Calculated properties

ZrCu₂Ga [Fm3̄m, cubic] by PBEsol → c44 58.00 GPa, VRH Poisson's ratio 0.370, polycrystalline longitudinal sound velocity 4.915 km s⁻¹, transverse acoustic velocity vT in polycrystalline form 2.234 km s⁻¹, Debye temperature derived from elastic moduli 307.4 K
GaGe₂Sb [I4̄2d, tetragonal], neutral Ga-on-Sb antisite (Ga_Sb), 32-site supercell by HSE06 → density of states within about 0.4 eV of the Fermi energy 0.154 states/eV per atom
TaW₄Mo₄ [I4/mmm, tetragonal], (1 0 0) surface, 9.5-Å-thick slab by r²SCAN+SOC (remark: doubtful: it includes the strain energy of another functional's geometry) → surface energy 3.87 J/m2
SrTiO₃ [P2₁/m, monoclinic], (0 1 0) surface, 5.8-Å-thick slab by r2SCAN → ionization potential (IP) 5.37 eV [experimental value: SrTiO3 (cubic perovskite, Pm-3m): ionisation energy = 7.5 eV ((001) face, photoelectron spectroscopy)]